DFT results

1. Ti2W3Pt (No. 123), (001)-oriented surface: DFT (r2SCAN) work function φ 4.1 eV
2. Ti3Ag2Ge3 (No. 123): DFT (r2SCAN) ρ 7.04 g cm⁻³, E_hull (compound itself excluded from the hull) 335 meV/atom, cohesive energy per atom 4.09 eV atom⁻¹, density of states at the Fermi level 0.61 per eV per atom
3. Na3LiFe4O12 (No. 148): hybrid DFT (HSE06) calculated VBM–CBM gap 2.6 eV
4. PtGa2 (No. 142): DFT (PBEsol) volume per atom 17 Å3/atom; vs measured: PtGa2 (Fm-3m): volume 17.21 Å³/atom (diffraction)
5. Mg2Sc2Se5 (No. 12): r2SCAN+rVV10 ΔHf -1.7 eV atom⁻¹
6. LiBaCl3 (No. 62): r2SCAN0 calculated smallest direct gap 8.25 eV, ρ 3.39 g cm⁻³, E_hull (compound itself excluded from the hull) 12 meV/atom
7. ZnTaN2 (No. 11): DFT (r2SCAN) net magnetization 0.0 μ_B/atom
8. Zr3Ti2Mn3 (No. 166): DFT (r2SCAN) ΔHf -0.1 eV atom⁻¹